Computed values

SevenNet-l3i5+D3(BJ) (machine-learned potential) run on orthorhombic CaIn2O4 (Cmcm, no. 63), biaxially strained by +1% in the (100) plane finished: strain energy = 2.257 meV/atom, ⟨σ_∥⟩ (tension positive) = 2.785 GPa
PBEsol run on orthorhombic AsGa5N2P2 (Imm2, no. 44) finished: softest optical mode frequency at q = 0 (negative if unstable) = 66.52 cm⁻¹
HSE06 run on orthorhombic Ag3F2Se (Immm, no. 71) finished: density of states within about 0.2 eV of the Fermi energy = 0.172 states/eV per atom
r2SCAN run on Ca2PSb2 (Immm) finished: softest optical mode frequency at q = 0 (negative if unstable) = 69.86 cm⁻¹
r2SCAN run on tetragonal ordered Cs0.5RbK0.5S (P-4m2, no. 115), +2.4% axial strain in the [100] direction (remark: without LO-TO splitting) finished: highest Γ-point phonon frequency = 178 cm⁻¹
PBEsol run on Ba2NiCuAs2 (P-6m2), on the lattice of Ba2NiAuAs2 finished: ρλ perpendicular to the c-axis = 17.44 10⁻¹⁶ Ω m²
N12-SX run on rhombohedral Al2O3 (R3m, no. 160), biaxially strained by +3% in the (0001) plane finished: calculated band gap E_g = 5.99 eV [observed: unstrained Al2O3 (R-3c): band gap 8.8 eV]
HSE06+D3 run on AsSeBr (P21/m) finished: V/N = 27.2 Å^3/atom